1T-platinum disulfide (space group P3̄m1) / DFT (r2SCAN) / cell volume per atom: 20.4 Å³/atom [experimental value: volume 18.26 Å³/atom (diffraction)]
orthorhombic Dy₄GaSbS₉ (space group Aea2) / revPBE+D3 / a: 13.342 Å / b: 13.616 Å / c lattice constant: 13.742 Å [experimental value: a = 13.476, b = 13.81, c = 14.011 Å (293 K, diffraction, on the paper's own axes)]